{"formula": "wolframite nickel(II) tungstate", "case": "pH: 5.5, window: concentration", "xc": "a Pourbaix diagram (r2SCAN+U, with tabulated energies of ions and oxides)", "driving force to decompose in water at pH 5.5 and 1.23 V [eV per atom]": 0.03, "share of its atoms other than O and H that dissolve or leave as gas at pH 5.5 and 1.23 V [%]": 100, "volume of the solids with oxygen that it turns into at pH 5.5 and 1.23 V, over its own": 0.0, "log10 of its solubility in mol/kg at pH 5.5 and 1.23 V": -4.5}